Calculated properties

At the MACE-MPA-0 (machine-learned potential) level, ScRuRh2B in P4/mmm shows an elastic constant C44 of 79.15 GPa, a Poisson's ratio (Hill average) of 0.312, a longitudinal speed of sound in a polycrystal of 6.000 km/s, a transverse speed of sound in a polycrystal of 3.139 km/s and an elastic Debye temperature of 434.5 K. At the DFT-HSE06 level, In<sub>2</sub>Al<sub>2</sub>PAsSb<sub>2</sub> in No. 42 (-2% uniaxial deformation along [100]) shows a theoretical band gap of 0.71 eV. According to PET-MAD-S 1.6 (machine-learned potential), TiTlCsF<sub>6</sub> in No. 149 has a bulk modulus of 18 GPa. According to DFT-HSE06, rutile VO<sub>2</sub> in No. 136 (at p = 2.5 GPa) has a largest spin moment on one atom of 0.888 μB. At the DFT-PBEsol level, BaYNO in P4/mmm shows a formation energy of -1.89 eV/atom. According to DFT-r2SCAN, Fe5NiGa2 in I4/mmm has a density of states within about 0.4 eV of the Fermi level of 0.539 states/eV per atom, a spin polarisation near the Fermi level of -47.53 %, a highest zone-centre vibration of the computed cell of 306.6 cm⁻¹ and a largest spin moment on one atom of 2.698 μB. At the OFR2 level, Ru<sub>3</sub>Hf<sub>2</sub>Zr in No. 123 (cell parameters taken from ZrTi<sub>2</sub>Ru<sub>3</sub>) shows a density of states within about 0.2 eV of the Fermi level of 0.235 states/eV per atom. At the DD-r2SCANH level, H<sub>2</sub>AlBr<sub>5</sub> in No. 1 shows a theoretical band gap of 7.26 eV. At the DFT-PBEsol level, ordered Mg<sub>0.75</sub>Hg<sub>0.25</sub>O in No. 65 (remark: doubtful) shows a hole mass (harmonic mean over directions) of 1.114 m_e. At the DFT-r2SCAN level, NbCoMo4 in Cmmm shows a theoretical band gap of 0.00 eV. At the DFT-r2SCAN level, InZnIrZr in No. 216 shows a density of 11.10 g/cm³, a mean distance to the nearest neighbour of 2.824 Å, a lattice constant a of 6.522 Å and a mean distance from the Zn site to its 8 nearest neighbours of 2.824 Å. At the DFT-r2SCAN level, AlTi<sub>4</sub>C<sub>2</sub>Se in No. 187 shows a resistivity from phonons at 300 K (in the basal plane) of 13.98 μΩ cm, a resistivity from phonons at 300 K (along c) of 34.81 μΩ cm, an electron-phonon coupling constant λ of 0.127 and an electrons' mean free path at 300 K of 16.29 nm. At the rVV10 level, Ga<sub>2</sub>In<sub>2</sub>S<sub>3</sub>Se in No. 160 shows a formation energy of -0.62 eV/atom. According to r2SCAN-L, PtLaSiN in No. 129 has a formation energy of -1.27 eV/atom. Experiment gives SnMoO4 (P213) a highest zone-centre phonon of 911 cm⁻¹ (nanostructure, Raman). At the DFT-PBEsol level, SnMoO<sub>4</sub> in No. 198 (remark: without LO-TO splitting) shows a highest zone-center phonon of 915 cm-1. According to DFT-r2SCAN, GaPtMg<sub>2</sub>Sr in No. 107 has a density of 5.801 g/cm³, a mean distance to the nearest neighbour of 2.750 Å, a lattice constant a of 4.412 Å, a lattice constant c of 11.79 Å and a mean distance from the Pt site to its 5 nearest neighbours of 2.662 Å.